PBE gives an ordered Hf$_{0.5}$Ti$_{0.5}$O$_{2}$(100) slab in #119 (thickness t = 5.9 Å) an electron affinity of 4.09 eV.
PBEsol predicts that a (0001)-oriented film of LiHg$_{3}$ (≈7 Å thick, Hg → Au substitution at the outermost Hg sites) has a density of states within about 0.2 eV of the Fermi level of 0.351 states/eV per atom.
PBE predicts that a PtPdSe$_{4}$(010) slab in #14 (thickness t = 5.9 Å) has an ionization energy of 5.23 eV.
LDA predicts that a neutral aluminum vacancy defect (v$_{\mathrm{Al}}$) in Hf$_{2}$AuAl$_{3}$ in #166 (24 atoms per supercell, pure elements as reference) has a formation energy of 2.46 eV.
When bulk GaP (F-43m) is measured, the smallest direct gap is 2.88 eV (0 K). PBEsol gives the (110) surface of zinc-blende GaP in F-43m (5.8 Å film) a computed smallest direct gap of 0.809 eV.
PBEsol predicts that a two-dimensional crystal of AlIn$_{5}$TeSe$_{3}$S$_{2}$ (remark: doubtful: the cell and its end members may not have kept one structure) has an energy of mixing from In6TeSe3S2 and Al6TeSe3S2 as such sheets of -8.479 meV/atom.
vdW-DF-cx predicts that V substituting for Zr in ZrTa2C3 in P-3m1 (1 in 4) (remark: doubtful: it includes the strain energy of another functional's geometry) has a substitution energy of 1.71 eV.
When WMoS4 (alloy, P63/mmc) is measured, the optical gap is 1.87 eV (1 layer, reflectance contrast at room temperature). GLLB-SC predicts that a sheet of WMoS4 in C2/m (1 layer) has a computed band gap of 2.44 eV.
PET-OMat-S (machine-learned potential) predicts that a two-dimensional crystal of WTe$_{2}$ has a highest zone-centre vibration of the computed cell of 242.1 cm⁻¹.
PW91 gives a TiAlAs(010) slab in #43 (thickness t = 11.1 Å) a work function of 3.87 eV.
PBE gives a LuScPt$_{2}$Bi$_{2}$(11$\bar{2}$0) slab in #160 (thickness t = 4.7 Å) an ionization energy of 3.68 eV.
r2SCAN gives Pt3NiGeSi3 in Pm a density of states within about 0.4 eV of the Fermi level of 0.255 states/eV per atom.
HSE06@PBE predicts that a CdHgZnTe$_{3}$(100) slab in #44 (thickness t = 9.0 Å) has an electron affinity of 3.73 eV.
PBE predicts that ordered Ta$_{0.75}$Nb$_{0.25}$ in #225 has a density of 14.47 g/cm³, a mean distance to the nearest neighbour of 2.872 Å, a lattice constant a of 6.633 Å, a mean distance from Nb to its 8 nearest neighbours of 2.872 Å and a mean distance from Ta to its 8 nearest neighbours of 2.872 Å.
r2SCAN+D4 gives an AlB$_{2}$P$_{3}$(110) slab in #36 (thickness t = 10.3 Å) an electron affinity of 4.06 eV.
PBE gives a MgSnSTe(11$\bar{2}$0) slab in #160 (thickness t = 14.2 Å) (remark: doubtful: it includes the strain energy of another functional's geometry) a surface energy of 0.22 J/m².